Computed values

* CsNaAg2Se2 in P-3m1, trigonal: r2SCAN average electron effective mass 0.10 m₀
* NaBiTi2O6 in P4mm, tetragonal: PBE0 computed lowest direct bandgap 5.068 eV; vs observed: Bi0.5Na0.5TiO3 (rhombohedral perovskite, R3c): band gap = 3.3 eV
* SnCdTe2 in P3m1, trigonal: HSE06 computed E_gap 0.68 eV
* Li2TlPO4 in I-42m, tetragonal: PBEsol V/N 12.4 Å³ per atom